First-principles data

Q: What does r²SCANh give for mullite-type Fe4Bi2O9?
A: The unit-cell edge length a is 8.021 angstrom, the cell parameter along the b axis is 8.420 angstrom and the c is 5.997 angstrom.
In the lab, Fe4Bi2O9 (Pbam) shows a = 7.975, b = 8.441, c = 6.004 Å (orthorhombic Pbam, 200 K, neutron powder diffraction, on the paper's own axes).

Task: estimate the hybrid DFT (HSE06) result for scheelite-type hafnium germanate.
Answer: ΔEf -2.68 eV atom⁻¹

Task: estimate the DFT (r2SCAN) result for β-K2SO4-type dibarium silicate.
Answer: ΔEf -3.27 eV atom⁻¹
In experiments on it, the formation enthalpy is -3.383 eV/atom (298 K).

Q: What does vdW-DF2 give for rutile iron difluoride?
A: The rigidity modulus μ of the isotropic aggregate is 30.8 GPa, the polycrystalline Young's modulus E is 83.1 GPa, the Poisson's ratio (polycrystalline average) is 0.351, the second-order elastic constant C11 is 111 GPa, the second-order elastic constant C12 is 85.6 GPa and the second-order elastic constant C13 is 74.5 GPa.
In experiments on it, the C11 is 121.1 GPa (298 K), the C12 is 98.72 GPa (1.5 K) and the C13 is 88.81 GPa (298 K).

Task: estimate the DFT (PBE) result for La10OSe14 (#142).
Answer: unit-cell edge length a 16.003 angstrom and c 21.188 angstrom
As measured, it has a = 15.92, c = 21.065 Å (293 K, diffraction).

Q: What does optB86b-vdW give for Ba3P3O10Cl (#29)?
A: The ΔEf is -2.85 eV atom⁻¹.

Q: What does LAK give for D88 pentatitanium trisilicide?
A: The rigidity modulus μ of the isotropic aggregate is 106 GPa, the polycrystalline Young's modulus E is 258 GPa, the Poisson's ratio (polycrystalline average) is 0.213, the second-order elastic constant C11 is 307 GPa, the second-order elastic constant C12 is 115 GPa and the second-order elastic constant C13 is 54.2 GPa.
When it is measured, the shear modulus is 96 GPa (single crystal, Hill average of elastic constants measured by resonance), the Young's modulus is 225 GPa (Mn5Si3 type), the Poisson's ratio is 0.22 (hexagonal D88 (Mn5Si3 type), single crystal, derived from measured single-crystal elastic constants), the C11 is 285 GPa (hexagonal Ti5Si3, 298 K), the C12 is 106 GPa (single crystal, rectangular parallelepiped resonance) and the C13 is 53 GPa.

Task: estimate the hybrid DFT (HSE06) result for L12 Ni3Fe (#221).
Answer: magnetic moment per atom 1.52 μB per atom
In experiments on it, the saturation moment per atom is 1.22 μB (single crystal, 300 K, atomically ordered, volume magnetization).

Task: estimate the optB86b-vdW result for cubic BAs (F-43m).
Answer: unit-cell edge length a 4.794 angstrom
As measured, it has a = 4.777 Å.

Task: estimate the r²SCAN+rVV10 result for γ-trigermanium tetranitride.
Answer: volume per atom 9.8 Å³/atom

Q: What does DFT (r2SCAN) give for layered perovskite distrontium titanate?
A: The static εr is 61.9.
In experiments on Sr2TiO4 (I4/mmm), the static permittivity is 37 (ceramic, microwave frequency).

Q: What does BLYP give for TiB (Pnma)?
A: The ΔEf is -0.75 eV atom⁻¹.
Measurements on it find a formation enthalpy of -160 kJ/mol, or -0.829 eV/atom (298 K).